NaTl-type LiCd by WC → density of states N(E) averaged over approximately E_F ± 0.2 eV 0.326 states/eV per atom, ⟨v_F⟩ 10.33 10⁵ m/s
ZnGeN2 in R-3m, rhombohedral by DFT (PBEsol) (remark: doubtful) → average high-frequency dielectric constant 8.634, n_∞ (orientational average) 2.938; vs experiment: ZnGeN2 (alloy, P63mc): refractive index = 2.35 (film, at 632.8 nm, rutile prism coupling)
AgIn3 in P-3m1, trigonal by DFT (PBEsol) → density of states N(E) averaged over approximately E_F ± 0.2 eV 0.443 states/eV per atom, ⟨v_F⟩ 10.38 10⁵ m/s, Drude plasma energy ħω_p averaged over directions 8.930 eV, free-carrier plasma energy in the ab plane 8.892 eV, Drude plasma energy ħω_p along the c axis 9.006 eV, (ρλ)_avg over directions 8.382 10⁻¹⁶ Ω m²
diamond cubic Si in Fd-3m by GW (G0W0 from LDA) → computed bandgap 1.16 eV; vs experiment: band gap = 1.12 eV (diamond cubic, 300 K, absorptance spectroscopy with Tauc analysis)
In2PN in P-4m2, tetragonal by PBE+D3 → volume 20.7 Å³/atom
MgSe2 in Pa-3, cubic, cell parameters taken from MgTe2 by DFT (PBEsol) → nearest-neighbor distance averaged over all atoms 2.611 Å, mean distance d_avg of the 4 nearest atoms from the Se site 2.835 Å
NbWMo2 in Fm-3m, cubic by r2SCAN meta-GGA → c44 94.35 GPa, Drude plasma energy ħω_p averaged over directions 7.614 eV, (ρλ)_avg over directions 7.416 10⁻¹⁶ Ω m², Poisson's ratio (Voigt–Reuss–Hill average) 0.306, polycrystalline longitudinal elastic wave velocity v_l 5.886 km/s, aggregate shear-wave velocity V_S 3.114 km/s
NiSi2 in Fm-3m, cubic, [001] axis strained uniaxially by -0.75% by PET-OMat-S (machine-learned potential) → volume 13.3 Å³/atom; vs experiment: unstrained NiSi2 (Fm-3m): volume = 13.17 Å³/atom (diffraction)
cuprite Cu2O, external pressure of 5 GPa by GW (G0W0 from PBE) → computed E_g^dir 1.068 eV; vs experiment: Cu2O (Pn-3m) at ambient pressure: band gap = 2.0 eV (bulk)
L1₁-ordered PtCu, +2% (0001) biaxial strain by r2SCAN meta-GGA (remark: without LO-TO splitting) → highest optical phonon frequency at Γ 242 cm⁻¹
TaNi2 in I4/mmm, +1% uniaxial strain along [110] by PET-MAD-S 1.6 (machine-learned potential) → strain energy 1.242 meV per atom, stress along the uniaxial loading direction (positive for tension) 3.078 GPa
ordered Ga0.5Al0.5N in P3m1, trigonal, -2.4% (0001) biaxial strain by optB88-vdW → m_e* 0.24 m₀
Au2CuIn in P-6m2 by DFT (PBEsol) → (ρλ)_ab 12.73 10⁻¹⁶ Ω m², product of resistivity and electron mean free path along the c direction 12.81 10⁻¹⁶ Ω m², Poisson's ratio (Voigt–Reuss–Hill average) 0.430, polycrystalline longitudinal elastic wave velocity v_l 3.218 km/s, aggregate shear-wave velocity V_S 1.124 km/s, elastic Debye temperature θ_D 147.8 K
antifluorite Li2Se by DFT (PBE) → heat of formation -1.27 eV per atom; vs experiment: formation enthalpy = -419.2 kJ/mol, or -1.4482 eV/atom (298.15 K)
cubic BAs by r2SCAN meta-GGA (remark: doubtful: it includes the strain energy of another functional's geometry) → heat of formation -0.11 eV per atom
Li3Sb in Fm-3m, cubic by DFT-LDA → m_e* 0.38 m₀
D022 NbAl3 by DFT-LDA → volume 15.3 Å³/atom
W2CoNi in Pmmm, orthorhombic by r2SCAN meta-GGA → volume 13.0 Å³/atom
SnGe in Pmma by DFT-LDA (remark: doubtful) → density of states N(E) averaged over approximately E_F ± 0.2 eV 0.111 states/eV per atom
TaVMoC2 in R3m, rhombohedral by PET-OMat-S (machine-learned potential) → G_VRH 128.0 GPa, VRH-averaged elastic modulus E 329.1 GPa, c11 446.5 GPa, c12 134.5 GPa, c13 179.2 GPa, c33 423.6 GPa
AgAl3 in P-6m2, hexagonal by DFT (PBEsol) → electrical resistivity at 300 K 6.6 uOhm cm
LiF by DFT (PBEsol) → G_VRH 53.83 GPa, VRH-averaged elastic modulus E 130.2 GPa, c11 132.9 GPa, c12 45.40 GPa, c44 61.82 GPa; vs experiment: shear modulus = 48.46 GPa (rock salt, 297 K, adiabatic, Hill average from single-crystal constants, resonance), Young's modulus = 110 GPa, C11 = 113.97 GPa (NaCl type, single crystal, 298 K, adiabatic), C12 = 47.67 GPa (NaCl type, single crystal, 298 K, adiabatic), C44 = 63 GPa (rock-salt, single crystal, 293 K)
rock-salt BaTe in Fm-3m, cubic, +2% equibiaxial strain in (110), other strain components zero by PBE+D3(BJ) (remark: doubtful) → m_e* 0.30 m₀
Hf2ZrCN2 in P3m1, trigonal by vdW-DF-cx (remark: doubtful: it includes the strain energy of another functional's geometry) → heat of formation -1.84 eV per atom
ordered Hg0.5Zn0.5S0.5Te0.5 in R3m, rhombohedral by DFT (PBEsol) → bulk modulus 55 GPa
CoCuAl3 in P3m1 by MACE-MPA-0 (machine-learned potential) → volume 14.1 Å³/atom
AgPdSn2 in P-3m1, on the lattice of AgCuSn2 by DFT (PBEsol) → (ρλ)_ab 9.476 10⁻¹⁶ Ω m², product of resistivity and electron mean free path along the c direction 13.78 10⁻¹⁶ Ω m²
wurtzite AlN in P63mc, +1.5% uniaxial strain along [11-20] by PBE+D3 → strain energy 2.337 meV per atom, stress along the uniaxial loading direction (positive for tension) 4.729 GPa
KLiSe in P4/nmm, tetragonal, +1.5% equibiaxial strain in (110), other strain components zero by AM05 → strain energy 1.659 meV per atom, average in-plane stress (σ_xx + σ_yy)/2 (tensile > 0) 0.803 GPa
zinc-blende BP in F-43m by DFT (PBEsol) → polycrystalline longitudinal elastic wave velocity v_l 11.35 km/s, aggregate shear-wave velocity V_S 7.371 km/s, elastic Debye temperature θ_D 1065 K; vs experiment: Debye temperature = 985 K
ordered Ge0.5Si0.5O2 in I41/a, tetragonal, cell parameters taken from ZrSiO4 by DFT (PBEsol) → nearest-neighbor distance averaged over all atoms 1.765 Å, mean distance d_avg of the 8 nearest atoms from the Ge site 2.176 Å
rhombohedral NaN3, initial space group R-3m by PET-OMat-S (machine-learned potential) (remark: without LO-TO splitting) → highest optical phonon frequency at Γ 2235 cm⁻¹